Simulation summary

* rhombohedral Sb2Se3 in #166: MACE-MPA-0+D3(BJ) (machine-learned potential) volume 26.1 Å³/atom [observed: Sb2Se3 (Pnma): volume 27.09 Å³/atom (diffraction)]
* PtPdNi2Si4 in #6, ε_biax = +1% in the (010) plane: SevenNet-0 (machine-learned potential) volume 13.8 Å³/atom
* CuPt-ordered In2AsSb in R3m, -1.6% biaxial strain in the (11-20) plane: PET-OMat-S (machine-learned potential) volume 32.4 Å³/atom
* CuTaS3 in Pnma, +1.5% biaxial strain in the (001) plane: GGA-PBEsol volume 19.4 Å³/atom [observed: unstrained CuTaS3 (Pnma): volume 19.80 Å³/atom (diffraction)]
* Hf5TiC2N4 in #164: GGA-PBEsol volume 11.3 Å³/atom
* TaNbMoSi6 in #3: GGA-PBE volume 14.3 Å³/atom
* ordered Zn3P0.5As1.5 in #166: PBE+D3(BJ) volume 19.6 Å³/atom
* TaNbCN in #156: revPBE volume 13.9 Å³/atom